Computed values

| crystal | space group | system | theory | remark | result | lab value |
|---|---|---|---|---|---|---|
| InGaTe2 | C2/m | - | HSE06 with spin-orbit coupling | - | difference between the direct and fundamental band gaps (HSE06+SOC) 0.06 eV; HSE06 band gap reduction due to spin-orbit coupling 0.12 eV | - |
| Pa2Ru2Sn | P4/mbm | - | DFT (r2SCAN) | - | formation enthalpy -0.6 eV/atom | - |
| TiNi3Rh3B3 | P63mc | temperature: 1600 | PET-MAD | - | linear thermal expansivity α averaged over 300–1600 K in MD with a foundation potential 11.6 ppm/°C; thermal expansion anisotropy (max − min over the cell axes) from 300 K to 1600 K in MD with a universal interatomic potential 4.0 ppm/°C | - |
| MgBeH4 | Cmcm | - | DFT (r2SCAN) | - | V/N 9 Å³ per atom | - |
| potassium aurate | Cmcm | - | DFT (PBE) | - | V/N 22 Å³ per atom | KAuO2 (Pmmm): volume = 15.75 Å³/atom (diffraction) |
| La2Co2Ni2P3 | I-4m2 | - | DFT (r2SCAN) | - | maximum atomic magnetic moment μ_max 0.94 Bohr magnetons; spontaneous magnetization 0.00 T; Fermi-level spin polarization magnitude 0.0 %; energetic preference for ferromagnetism over the lowest-lying alternative ordering -1 meV per magnetic atom | - |
| SmPtSn | P-62m | - | DFT (PBE) | 4f moments left out | magnetization M 0.0 μB/atom | - |
| Li5GeN3 | Pmmn | - | hybrid DFT (HSE06) | - | calculated smallest direct gap 3.12 eV | - |